DFT results

Crystal; Symmetry; Case; lab value; Theory; Result
germania; I-4m2; +1% equibiaxial strain in (100); unstrained GeO2 (P42/mnm): volume 9.26 Å³/atom (diffraction); GGA-PBE; volume 18.0 Å³/atom
Ge6 Si5 Sn1; P-4m2; -; -; GGA-PBE; hole mass (harmonic mean over directions) 0.128 m_e
dhcp aluminum; -; P = 3 GPa; Al (phase not stated) at ambient pressure: band gap 0 eV (a metal, no gap); r2SCAN meta-GGA; theoretical band gap 0.00 eV
O7 W1 Zn4; F-43m; +2% biaxial (111) strain at constant perpendicular cell length; -; GGA-PBE; theoretical smallest direct gap 2.759 eV